Simulation summary

We ran PBE on Ni2Co3Si10 (C2/m) (+3% uniaxial strain along [010]) and found that its longest distance from Ni to its first shell of neighbours is 2.369 Å and its mean transverse strain is -0.800 %. When TaZrAlC3 (C2/m) is calculated with r2SCAN (remark: doubtful: it includes the strain energy of another functional's geometry), the energy relative to the Imm2 order is 10.12 meV/atom. We ran PET-OMAD-S+D3(BJ) (machine-learned potential) on CdHg2SeTe2 (P3m1) and found that its shear modulus (Hill average) is 11.20 GPa, its Young's modulus (Hill average) is 31.24 GPa, its elastic constant C11 is 69.98 GPa, its elastic constant C12 is 41.98 GPa, its elastic constant C13 is 36.73 GPa and its elastic constant C33 is 73.03 GPa. When MoW2O9 (Cmmm) (+2.4% uniaxial strain along [010]) is calculated with PET-OMAD-S (machine-learned potential), the volume is 15.3 Å³/atom. We ran PET-OMat-S (machine-learned potential) on CrNbCN (R3m) (remark: without LO-TO splitting) and found that its highest zone-center phonon is 647 cm-1. We ran PBEsol on InAg (P-6m2) and found that its volume is 19.9 Å³/atom. Experimentally, GaP0.5As0.5 (alloy, F-43m) has a smallest direct gap of 2.04 eV (polycrystal, 1e+17 carriers per cm³, 300 K, electroreflectance). We ran r²SCAN+D3(BJ)-ATM on ordered GaP0.5As0.5 (Pmn21) and found that its theoretical smallest direct gap is 1.671 eV. We ran PBE on TiTaO4 (Pmn21) (+1% biaxial strain in the (100) plane) and found that its lattice constant a is 2.987 Å, its lattice constant b is 9.674 Å, its lattice constant c is 4.818 Å, its density is 6.984 g/cm³, its mean distance to the nearest neighbour is 1.982 Å and its shortest distance from O to its first shell of neighbours is 1.945 Å. Experimentally, unstrained Pd2Si (P-62m) has a volume of 13.94 Å³/atom (diffraction). We ran LAK on palladium silicide (Pd2Si) (P-62m) (+2.4% uniaxial strain along [1-100]) and found that its volume is 14.9 Å³/atom. We ran WC on AlInCdO4 (R3m) and found that its electron effective mass is 0.20 m_e. We ran RPBE+D3 on MgCdZn2Te4 (Pm) and found that its electron effective mass is 0.11 m_e. We ran HSE06@PBE on GaBP2 (R3m) (-0.8% biaxial strain in the (0001) plane) and found that its theoretical smallest direct gap is 2.070 eV. When W3Ta2 (Fmmm) is calculated with PET-OMAD-S (machine-learned potential), the volume is 16.4 Å³/atom. In the lab, ZnTe (P63mc) shows a band gap of 2.3 eV (nanostructure, micro-photoluminescence of single nanowires at room temperature). We ran PBE0 on wurtzite zinc telluride and found that its theoretical band gap is 2.92 eV. We ran r²SCAN+D3(BJ) on Ga4Se3S (P3m1) (remark: doubtful: it includes the strain energy of another functional's geometry) and found that its formation energy is -0.72 eV/atom. When ReVHf (Imma) is calculated with PET-MAD-S 1.6 (machine-learned potential), the volume is 16.5 Å³/atom.